Calculated properties

## NbZrC2 (space group Fd-3m)
r2SCAN results
mean atomic volume: 12 Å^3/atom

## lanthanum dicyanamide (space group Cmcm)
r2SCAN results
mean atomic volume: 15 Å^3/atom

## MoV7Ni8Sr2Ba2O32 (space group P1)
r2SCAN+U results
mean atomic volume: 12 Å^3/atom

## RbCuAu4 (space group P-6m2)
r2SCAN results
mean atomic volume: 21 Å^3/atom

## Bi10As14O35 (space group P1)
r2SCAN results
mean atomic volume: 16 Å^3/atom

## HfNb5Ge6Sb5Te (space group P4mm)
r2SCAN results
mean atomic volume: 20 Å^3/atom

## CuRb2I3 (space group Pnma)
r2SCAN results
mean atomic volume: 40 Å^3/atom

## Mg17Sb4Te11 (space group Imm2)
r2SCAN+rVV10 results
mean atomic volume: 32 Å^3/atom

## Cr3Bi2O12 (space group C2/c)
r2SCAN+rVV10 results
mean atomic volume: 13 Å^3/atom

## BaTa2Se4 (space group Pbcm)
optB88-vdW results
mean atomic volume: 25 Å^3/atom

## Gd3Sb5O12 (space group I-43m)
r2SCAN results
mean atomic volume: 16 Å^3/atom
observed: volume = 16.80 Å³/atom (diffraction)

## Mn4Sr3NaO12 (space group P-3m1)
r2SCAN results
mean atomic volume: 11 Å^3/atom

## Al3SiTe2 (space group R3m)
r2SCAN+rVV10 results
mean atomic volume: 25 Å^3/atom

## MnZnTeO6 (space group P-31c)
r2SCAN+U results
mean atomic volume: 11 Å^3/atom

## HfO2 (space group R-3)
SCAN results
mean atomic volume: 12 Å^3/atom
observed: HfO2 (P21/c): volume = 11.53 Å³/atom (diffraction)

## Mg5Pb5Ag8Li2S20 (space group I-4)
r2SCAN results
mean atomic volume: 24 Å^3/atom